First-principles data

Calculations on ordered In0.75Ga0.25As0.5Sb0.5 (Pmm2, No. 25) (+0.5% strain applied along the [010] axis) with DFT-PBEsol yield an average volume per atom of 29.8 Å^3/atom.
With DFT-PBEsol, we obtain for MgCoIrSn (F-43m, No. 216) a single-crystal elastic constant C12 of 157.8 GPa, a single-crystal elastic constant C44 of 101.8 GPa, a largest single-site spin moment (m_max) of 0.356 Bohr magnetons, a Voigt-Reuss-Hill Poisson ratio ν_VRH of 0.368, a longitudinal sound velocity vl (polycrystalline) of 4.576 km s⁻¹ and an isotropic aggregate VS of 2.088 km s⁻¹.
Calculations on C5H4Br2OS2 (C2/c, No. 15) with r2SCAN+D3(BJ) yield a lattice parameter a of 14.88 angstrom, a lattice parameter b of 7.856 angstrom, a c-axis lattice parameter of 7.378 angstrom, a volumetric mass density of 2.429 g/cm3, an average nearest-neighbor distance of 1.364 angstrom and a lattice angle β of the conventional cell of 105.4 degrees. When it is measured, a = 14.903, b = 7.88, c = 7.401 Å (single crystal, 100 K, single-crystal diffraction, on the paper's own axes).
Calculations on YCoGa5 (P4/mmm) (+0.75% biaxial strain in the (001) plane) with vdW-DF-cx yield a density of electronic states g(E) within roughly 0.2 eV on either side of the Fermi level of 0.279 states/eV per atom.
Calculations on ScTiPbN (P-3m1) with DFT-HSE06 (remark: without LO-TO splitting) yield a highest-frequency Γ mode without LO–TO splitting of 552 cm^-1.
With TPSSh, we obtain for CaBi2TiO6 (R3) (at 4 GPa) a calculated Eg^dir of 3.942 eV.
With SOGGA, we obtain for SrIrRhO6 (P-31m, No. 162) a heat of formation of -1.26 eV/atom.
With MEAM (force field), we obtain for Fe3Co (Immm, No. 71) a bulk elastic modulus of 196 GPa.
Calculations on CsCl-type PuSe with WC yield a spin polarization ratio near the Fermi energy of 91.43 % and a largest single-site spin moment (m_max) of 5.333 Bohr magnetons.
With PET-OMAD-S (machine-learned potential), we obtain for ZnAl2SnN4 (Pm) a bulk elastic modulus of 168 GPa.
With DFT-PBEsol, we obtain for Mn2IrRh2PtAl2 (P-4m2, No. 115) (ordered P-4m2 structure with 33% unlike-atom pairs) an average volume per atom of 13.6 Å^3/atom.
Calculations on Ba2PbTe3 (P-3m1, No. 164) with DFT-PBEsol (remark: without LO-TO splitting) yield a highest-frequency Γ mode without LO–TO splitting of 126 cm^-1.
Calculations on MgAl2SnO6 (P-3m1) with rigid-ion Morse (force field) (remark: doubtful: it relaxed to a cell whose proportions differ from the given one's by over 8%) yield a single-crystal elastic constant C44 of 88.70 GPa, a Voigt-Reuss-Hill Poisson ratio ν_VRH of 0.281, a longitudinal sound velocity vl (polycrystalline) of 7.375 km s⁻¹, an isotropic aggregate VS of 4.069 km s⁻¹ and a θD from elastic constants of 615.8 K.
With DFT-r2SCAN, we obtain for InAl5SbAs5 (P3m1, No. 156) (P = 1 GPa) an average volume per atom of 24.4 Å^3/atom.
Calculations on Y3Al3Ta2O14 (C2, No. 5) with DFT-PBEsol yield an average volume per atom of 13.6 Å^3/atom.
With DFT-PBEsol, we obtain for MgLa2C2 (I4/mmm, No. 139) an optical reflectance for 589 nm light of 42.48 %, a refractive index at 589 nm of 2.371, an Im(ñ) at 589 nm of 2.263, a refractive index at 193 nm of 1.688 and an Im(ñ) at 193 nm of 1.394.
With r2SCAN+D3(BJ), we obtain for CH6BF4N3 (R3m, No. 160) (P = 3 GPa) an average volume per atom of 7.8 Å^3/atom. In experiments on CH6BF4N3 (R3m) at ambient pressure, the volume is 9.73 Å³/atom (diffraction).
Calculations on Ti5Rh4Al (P4/mmm, No. 123) with r2SCAN+rVV10 yield a calculated energy band gap of 0.00 eV.
Calculations on BaSnCl4 (P4/mmm) with DFT (LDA) yield a bulk elastic modulus of 50 GPa.
With MACE-MPA-0 (machine-learned potential), we obtain for Mg3Y3PtAuAl (P-6) a heat of formation of -0.67 eV/atom.
Calculations on Li2Ge2Te3 (C2/m, No. 12) with DFT-r2SCAN yield an average volume per atom of 28.7 Å^3/atom.
With DFT (LDA), we obtain for YSc4Ni5 (P4/mmm, No. 123) (in the YSc4Ir5 lattice) a calculated energy band gap of 0.00 eV.
Calculations on MnRhCoAl (F-43m, No. 216) with HSE12s (remark: doubtful) yield an average volume per atom of 13.9 Å^3/atom.
Calculations on BaY2N2 (I4/mmm, No. 139) with DFT (LDA) yield an average volume per atom of 20.9 Å^3/atom.
With MVS, we obtain for MoO3 (Cmcm) (+2% uniaxial strain along [100], other dimensions held) a calculated energy band gap of 0.44 eV. As measured, unstrained MoO3 (α, orthorhombic) has a band gap of 3.0 eV (bulk, approximate value).
Calculations on SmCoSi (P4/nmm, No. 129) (P = 6 GPa) with DFT-r2SCAN yield a net spin moment of 2.04 μB per atom.
With PET-OMAD-S (machine-learned potential), we obtain for YZnAl (P63/mmc, No. 194) a heat of formation of -0.48 eV/atom.
Calculations on Cs3NbSe2Te2 (Fmm2, No. 42) with DFT-PBEsol yield a calculated energy band gap of 1.61 eV.
With DFT-PBEsol, we obtain for CaPdAgSn2 (C2) a heat of formation of -0.50 eV/atom.
With DFT-r2SCAN, we obtain for YLuN2 (P-3m1, No. 164) a lattice parameter a of 3.411 angstrom, a c-axis lattice parameter of 16.71 angstrom, a volumetric mass density of 8.634 g/cm3, an average nearest-neighbor distance of 2.409 angstrom, a shortest center-to-vertex distance in the Lu coordination polyhedron of 2.394 angstrom and a maximum first-shell Lu–neighbour separation r_max of 2.395 angstrom.
With DFT-PBEsol, we obtain for Mn5CuGe2 (Amm2, No. 38) a net spin moment of 1.06 μB per atom.
Calculations on Fe2MnNi5 (Pmmm) with DFT-PBEsol yield an average volume per atom of 10.8 Å^3/atom.